DFT results

compound  symmetry  system  experimental value  theory  remark  result
Fe2AlB2 MAB phase  -  -  saturation moment per atom 0.5 μB (orthorhombic AlFe2B2 type, powder, SQUID magnetometry)  HSE06  -  net spin moment 0.60 μB/atom
MnF3  C2/c  spins parallel  MnF3 (C2/c): volume 12.55 Å³/atom (diffraction)  vdW-DF-cx+U  doubtful: it relaxed to a cell whose proportions differ from the given one's by over 8%  volume per atom 12.5 Å³/atom
trigonal HfNbMo2N4  P-3m1  P-3m1-ordered, unlike-pair fraction 33%  -  BLYP  doubtful: it includes the strain energy of another functional's geometry  ΔE relative to the P3m1 configuration -0.271 meV atom⁻¹
tetragonal Nb5MoPt4  P4/mmm  -  -  vdW-DF3-opt2  -  E_f -0.38 eV atom⁻¹
hexagonal LuCuO2  P6_3/mmc  -  -  PBEsol  without LO-TO splitting  highest phonon wavenumber at q = 0 (without LO–TO splitting) 738 cm⁻¹
RbHg2ScTe4  I222  -  -  HSE06  -  calculated energy gap 2.06 eV
rhombohedral Pb2Zn2SnSe5  R3m  -  -  PET-MAD-S 1.6 (machine-learned potential)  doubtful: it relaxed to a cell whose proportions differ from the given one's by over 8%  E_f -0.55 eV atom⁻¹
orthorhombic MgCdTe2  Amm2  +1% [010] uniaxial strain  -  revM11  -  calculated energy gap 6.27 eV
monoclinic BaCrMoO6  Cm  -  -  PBEsol  -  density ρ 3.814 g/cm^3; average nearest-neighbour interatomic distance 1.842 Å; a 11.99 Å; b-axis lattice constant 3.903 Å; unit-cell edge length c 7.244 Å; angle between the a and c axes of the conventional cell 101.7 °
rhombohedral Cd3Mg2Se4Te  R3m  -  -  HISS+SOC  -  calculated energy gap 1.16 eV
rhombohedral Bi2Se2Te  R3m  -  Bi2Se2Te (alloy, R-3m): band gap 0.25 eV (ARPES at 10-80 K)  HSE06+D3(BJ)  -  calculated lowest direct band-gap energy E_dir 0.492 eV; ΔE (vs. Pm phase) -32.33 meV atom⁻¹
monoclinic copper germanium sulfide  Cc  -2% isotropic strain within the (100) plane  -  r2SCAN  -  m_e* 0.15 mₑ